Computed values

cubic double perovskite Sr2CdWO6 (Fm-3m)
functional: DFT-PBEsol
density: 6.777 g/cm^3
average nearest-neighbor distance ⟨d_NN⟩: 2.140 Å
a-axis lattice constant: 8.224 Å
mean Cd-site bond distance (CN = 6): 2.200 Å

MoTi (No. 221)
functional: DFT-PBE
density: 7.514 g/cm^3
average nearest-neighbor distance ⟨d_NN⟩: 2.743 Å
a-axis lattice constant: 3.168 Å
mean Ti-site bond distance (CN = 8): 2.743 Å

GaAlInP3 (No. 8)
functional: DFT-PBE
density: 3.728 g/cm^3
average nearest-neighbor distance ⟨d_NN⟩: 2.411 Å
a-axis lattice constant: 14.80 Å
b: 3.987 Å
c: 9.552 Å
interaxial angle β in the conventional cell: 105.8 deg

GeSi3O8 (No. 25)
functional: DFT-PBEsol
density: 4.779 g/cm^3
average nearest-neighbor distance ⟨d_NN⟩: 1.779 Å
a-axis lattice constant: 6.017 Å
b: 6.020 Å
c: 5.466 Å

NaHTeO4 (No. 14)
functional: DFT-r2SCAN
density: 3.816 g/cm^3
average nearest-neighbor distance ⟨d_NN⟩: 1.624 Å
a-axis lattice constant: 5.512 Å
b: 8.085 Å
c: 8.870 Å
interaxial angle β in the conventional cell: 108.3 deg

Nb2S2SeTe (P3m1), P3m1 order with 27% unlike pairs
functional: PBE+D3(BJ)
density: 6.079 g/cm^3
average nearest-neighbor distance ⟨d_NN⟩: 2.549 Å
a-axis lattice constant: 3.404 Å
c: 24.86 Å

AgBaAs (No. 194)
functional: DFT-PBEsol
density: 6.635 g/cm^3
average nearest-neighbor distance ⟨d_NN⟩: 2.906 Å
a-axis lattice constant: 4.566 Å
c: 8.876 Å
mean Ba-site bond distance (CN = 12): 3.446 Å
lab value: a = 4.613, c = 8.896 Å (diffraction)

CdI2-type NiTe2
functional: PBE+D3(BJ)
density: 7.980 g/cm^3
average nearest-neighbor distance ⟨d_NN⟩: 2.575 Å
a-axis lattice constant: 3.836 Å
c: 5.125 Å
mean Ni-site bond distance (CN = 6): 2.575 Å
lab value: density 7.35 g/cm³ (melonite, specific gravity of mineral), a = 3.861, c = 5.297 Å (CdI2 type)

Co2LaSi (No. 166)
functional: DFT-PBEsol
density: 7.068 g/cm^3
average nearest-neighbor distance ⟨d_NN⟩: 2.449 Å
a-axis lattice constant: 3.969 Å
c: 14.72 Å
mean Co-site bond distance (CN = 6): 2.367 Å

ZnBa2N2 (No. 139)
functional: DFT-PBEsol
density: 5.610 g/cm^3
average nearest-neighbor distance ⟨d_NN⟩: 2.130 Å
a-axis lattice constant: 4.123 Å
c: 12.81 Å
mean Ba-site bond distance (CN = 5): 2.855 Å
lab value: a = 4.152, c = 13.055 Å (diffraction)

TiNbSe4 (No. 31)
functional: DFT-r2SCAN
density: 5.685 g/cm^3
average nearest-neighbor distance ⟨d_NN⟩: 2.531 Å
a-axis lattice constant: 3.530 Å
mean Se-site bond distance (CN = 3): 2.565 Å

PbSi5 (No. 156)
functional: DFT-PBEsol
density: 4.235 g/cm^3
average nearest-neighbor distance ⟨d_NN⟩: 2.394 Å
a-axis lattice constant: 3.989 Å
c: 9.891 Å
mean Pb-site bond distance (CN = 4): 2.585 Å

Ru2BaSrO6 (No. 225), biaxial ε_∥ = -4.5%, (001) plane
functional: DFT-PBE
density: 7.007 g/cm^3
average nearest-neighbor distance ⟨d_NN⟩: 2.112 Å
shortest bond length from Ru to its first coordination sphere: 1.913 Å
longest Ru–X distance (X = first-shell neighbor): 2.117 Å
lattice strain Δd/d_0 of the (001) planes: 5.717 %

SnMg2GeO6 (No. 146)
functional: DFT-PBE
density: 5.130 g/cm^3
average nearest-neighbor distance ⟨d_NN⟩: 1.977 Å
a-axis lattice constant: 5.181 Å
c: 14.04 Å

GaInAu2O4 (No. 12)
functional: DFT-r2SCAN
density: 9.996 g/cm^3
average nearest-neighbor distance ⟨d_NN⟩: 2.039 Å
a-axis lattice constant: 12.44 Å
b: 3.151 Å
c: 5.495 Å
interaxial angle β in the conventional cell: 97.85 deg

Sn2W2Se3Te5 (No. 156)
functional: rev-vdW-DF2
density: 7.721 g/cm^3
average nearest-neighbor distance ⟨d_NN⟩: 2.792 Å
a-axis lattice constant: 3.570 Å
c: 28.84 Å
mean Sn-site bond distance (CN = 6): 2.986 Å